- ordered Sn₀.₅Ge₀.₅ [C2/m], (010) plane strained biaxially by -3.6%: r²SCAN unit cell dimension a 5.991 Å, b 5.670 Å, cell length c 5.954 Å, theoretical density 7.299 g/cm^3, nearest-neighbor distance averaged over all atoms 2.686 Å, shortest Ge–X distance (X in the first shell) 2.540 Å
- SnTa₂S₄Se₂ [P3m1], (0001) plane strained biaxially by +2.4%: r2SCAN+D3(BJ) unit cell dimension a 3.526 Å, cell length c 19.08 Å, theoretical density 6.199 g/cm^3, nearest-neighbor distance averaged over all atoms 2.577 Å, shortest Se–X distance (X in the first shell) 2.683 Å, maximum distance from Se to its first-shell neighbors 2.687 Å
- Nb₂Hf₃N₅ [C2/m]: r²SCAN unit cell dimension a 10.63 Å, b 3.162 Å, cell length c 7.700 Å, theoretical density 11.68 g/cm^3, nearest-neighbor distance averaged over all atoms 2.204 Å, β (conventional cell) 119.6 °
- AlInB₂P₄ [P3m1], (0001) plane strained biaxially by -4.5%: r²SCAN unit cell dimension a 3.417 Å, cell length c 12.48 Å, theoretical density 3.780 g/cm^3, nearest-neighbor distance averaged over all atoms 2.106 Å, shortest B–X distance (X in the first shell) 1.956 Å, maximum distance from B to its first-shell neighbors 2.071 Å
- Sn₃Sb₄ [P4̄3m], at a pressure of 2 GPa: r²SCAN unit cell dimension a 6.144 Å, theoretical density 6.036 g/cm^3, nearest-neighbor distance averaged over all atoms 2.833 Å
- Ga₂In₃BSb₆ [P3m1], (112̄0) plane strained biaxially by -1%: r²SCAN unit cell dimension a 4.371 Å, cell length c 21.50 Å, theoretical density 5.669 g/cm^3, nearest-neighbor distance averaged over all atoms 2.610 Å, shortest In–X distance (X in the first shell) 2.753 Å, maximum distance from In to its first-shell neighbors 2.804 Å
- C₆H₁₀Cl₄N₄Sn [P1̄], at a pressure of 2 GPa: HSE06+D3 unit cell dimension a 6.925 Å, b 6.989 Å, cell length c 7.237 Å, theoretical density 2.171 g/cm^3, nearest-neighbor distance averaged over all atoms 1.280 Å, shortest H–X distance (X in the first shell) 1.037 Å
- Zn₂MoTi₂Zr [Cmmm], ε_[001] = -1.5%, uniaxial: r²SCAN unit cell dimension a 4.532 Å, b 13.47 Å, cell length c 3.248 Å, theoretical density 6.928 g/cm^3, nearest-neighbor distance averaged over all atoms 2.728 Å, shortest Zr–X distance (X in the first shell) 2.788 Å
- Ta4RhCu3Al4 [Amm2], at 10 GPa: r²SCAN unit cell dimension a 7.949 Å, b 4.961 Å, cell length c 8.463 Å, theoretical density 11.20 g/cm^3, nearest-neighbor distance averaged over all atoms 2.535 Å, mean bond length between the Rh site and its 12 nearest neighbours 2.655 Å
- YScN2 [C2]: r²SCAN unit cell dimension a 5.779 Å, b 10.00 Å, cell length c 5.774 Å, theoretical density 5.131 g/cm^3, nearest-neighbor distance averaged over all atoms 2.294 Å, β (conventional cell) 109.6 °
- chlorothiazide (C₇H₆ClN₃O₄S₂) [P1], (001) plane strained biaxially by +0.5%: HSE06+D3 unit cell dimension a 4.892 Å, b 6.390 Å, cell length c 8.895 Å, theoretical density 1.869 g/cm^3, nearest-neighbor distance averaged over all atoms 1.246 Å, shortest O–X distance (X in the first shell) 1.421 Å; vs measured: C7H6ClN3O4S2 (P1): a = 4.875, b = 6.401, c = 8.98 Å (single crystal, 293 K, single-crystal X-ray diffraction, on the paper's own axes)
- FeCuBr₂I₂ [P1], (010) plane strained biaxially by -2%: HSE06 unit cell dimension a 6.184 Å, b 6.393 Å, cell length c 6.811 Å, theoretical density 4.112 g/cm^3, nearest-neighbor distance averaged over all atoms 2.446 Å, shortest Br–X distance (X in the first shell) 2.357 Å
- MoV₂S₈ [Cmm2], at a pressure of 1.5 GPa: r2SCAN+D3(BJ) unit cell dimension a 4.331 Å, b 22.11 Å, cell length c 5.577 Å, theoretical density 2.825 g/cm^3, nearest-neighbor distance averaged over all atoms 2.138 Å, shortest S–X distance (X in the first shell) 2.004 Å
- Ni₂PdPt₂Fe₂ [C2/m], ε_[001] = +1%, uniaxial: PBEsol unit cell dimension a 8.173 Å, b 3.717 Å, cell length c 5.970 Å, theoretical density 13.46 g/cm^3, nearest-neighbor distance averaged over all atoms 2.554 Å, shortest Pd–X distance (X in the first shell) 2.593 Å
- La4AsPTe2 [Pmm2], -1% biaxial strain in the (001) plane: r²SCAN unit cell dimension a 4.352 Å, b 6.257 Å, cell length c 9.147 Å, theoretical density 6.112 g/cm^3, nearest-neighbor distance averaged over all atoms 3.024 Å, shortest As–X distance (X in the first shell) 2.992 Å
- In₄PdNi₃Sr₄ [Pm]: r²SCAN unit cell dimension a 7.529 Å, b 4.511 Å, cell length c 8.373 Å, theoretical density 6.378 g/cm^3, nearest-neighbor distance averaged over all atoms 2.863 Å, β (conventional cell) 90.40 °
- CoMnV₆ [Cmmm], at a pressure of 2.5 GPa: r²SCAN unit cell dimension a 5.785 Å, b 17.35 Å, cell length c 5.785 Å, theoretical density 7.199 g/cm^3, nearest-neighbor distance averaged over all atoms 2.495 Å, shortest V–X distance (X in the first shell) 2.484 Å
- CsRbPdC2 [P3m1]: PBEsol unit cell dimension a 5.463 Å, cell length c 5.243 Å, theoretical density 4.275 g/cm^3, nearest-neighbor distance averaged over all atoms 2.184 Å
- PbHgMg₄Se₄Te₂ [Cm]: HSE06 unit cell dimension a 7.622 Å, b 13.77 Å, cell length c 7.014 Å, theoretical density 4.854 g/cm^3, nearest-neighbor distance averaged over all atoms 2.646 Å, β (conventional cell) 90.88 °
- HfTaSe3Te [P3m1]: rVV10 unit cell dimension a 3.718 Å, cell length c 12.79 Å, theoretical density 7.848 g/cm^3, nearest-neighbor distance averaged over all atoms 2.703 Å
- ZrPbO₃ [Amm2], ε_[001] = -0.75%, uniaxial: HSE06 unit cell dimension a 4.135 Å, b 5.889 Å, cell length c 5.969 Å, theoretical density 7.916 g/cm^3, nearest-neighbor distance averaged over all atoms 2.091 Å, shortest Zr–X distance (X in the first shell) 2.012 Å; vs measured: ZrPbO3 (Amm2): a = 4.134, b = 5.89, c = 5.897 Å (diffraction, on the paper's own axes); unstrained ZrPbO3 (Pbam): density 8.3 g/cm³
- NbAs [I4₁md], ε_[110] = -0.75%, uniaxial: r²SCAN unit cell dimension a 3.443 Å, cell length c 11.83 Å, theoretical density 7.952 g/cm^3, nearest-neighbor distance averaged over all atoms 2.615 Å, shortest As–X distance (X in the first shell) 2.615 Å, maximum distance from As to its first-shell neighbors 2.632 Å; vs measured: unstrained NbAs (I41md): a = 3.452, c = 11.68 Å (diffraction); unstrained NbAs (tetragonal, I41md): density 7.93 g/cm³
- C4H11NO2Te [Pmn21], at 6 GPa: r2SCAN+D3(BJ) unit cell dimension a 7.858 Å, b 6.539 Å, cell length c 5.284 Å, theoretical density 2.847 g/cm^3, nearest-neighbor distance averaged over all atoms 1.211 Å, shortest H–X distance (X in the first shell) 1.026 Å
- NiPtFe₃V [Pmm2], at a pressure of 2.5 GPa: PBEsol (remark: doubtful) unit cell dimension a 2.597 Å, b 3.514 Å, cell length c 7.746 Å, theoretical density 11.09 g/cm^3, nearest-neighbor distance averaged over all atoms 2.482 Å, mean bond length between the V site and its 12 nearest neighbours 2.535 Å